CsI$_3$ (Pnma), (001) surface, 15.1 Å film
functional: DFT-r2SCAN
calculated E$_g$^dir: 2.193 eV
observed: bulk CsI3 (Pnma): band gap = 1.79 eV (single crystal)

ScHO2 (Cmc21), sheet, 2 layers
functional: HSEsol
calculated E$_g$^dir: 5.531 eV

NaAgO (I4/mmm), (110) surface, 6.6 Å film
functional: GLLB-SC
calculated E$_g$^dir: 3.521 eV

NaBiS$_2$ (R$\bar{3}$m), (11$\bar{2}$0) surface, 4.0 Å film
functional: HSE06@PBE
calculated E$_g$^dir: 3.346 eV
observed: NaBiS2 (alloy, Fm-3m): band gap = 1.4 eV (nanostructure, optical absorption)